First-principles data

When NaBaP (space group P$\bar{6}$2m) is calculated with LDA, the volume is 26.7 Å³ per atom. In the lab, it shows a volume of 28.37 Å³/atom (diffraction).
When Cs2NaScH6 (space group Fm-3m) is calculated with LDA (remark: without LO-TO splitting), the highest-frequency Γ mode without LO–TO splitting is 1341 cm-1.
When rhombohedral GeTe (+0.75% shear strain between [0001] and [1-100]) is calculated with GGA-PBEsol (remark: without LO-TO splitting), the highest-frequency Γ mode without LO–TO splitting is 120 cm-1. Experiment gives unstrained GeTe (rhombohedral, R3m) a highest zone-centre phonon of 122 cm⁻¹ (A1 mode, Raman).
We ran r²SCAN on Ag$_4$Au$_2$TaNbSe$_3$S$_5$ (space group Pm) and found that its formation energy from the elements is -0.51 eV atom⁻¹.
When SrAg$_2$Y (space group Fm$\bar{3}$m) is calculated with HSE, the DOS within ~0.2 eV of E$_F$ is 0.694 states/eV per atom, the average v$_F$ is 6.090 10⁵ m/s, the Hill-averaged shear modulus G$_H$ is 19.56 GPa, the polycrystalline Young's modulus (Hill) is 51.13 GPa, the elastic stiffness coefficient c$_{11}$ is 71.16 GPa and the elastic stiffness coefficient c$_{12}$ is 30.63 GPa.
We ran HSE on LiC$_2$Se$_2$ (space group C2/m) and found that its formation energy from the elements is 0.08 eV atom⁻¹.
We ran LDA on AgCuBr$_6$ (space group R$\bar{3}$) (remark: without LO-TO splitting) and found that its highest-frequency Γ mode without LO–TO splitting is 210 cm-1.
We ran PET-MAD-S 1.6 (machine-learned potential) on GaB$_2$As$_2$Sb (space group P3m1) and found that its Hill-averaged shear modulus G$_H$ is 68.79 GPa, its polycrystalline Young's modulus (Hill) is 166.7 GPa, its elastic stiffness coefficient c$_{11}$ is 195.6 GPa, its elastic stiffness coefficient c$_{12}$ is 45.83 GPa, its elastic stiffness coefficient c$_{13}$ is 38.89 GPa and its elastic stiffness coefficient c$_{33}$ is 229.7 GPa.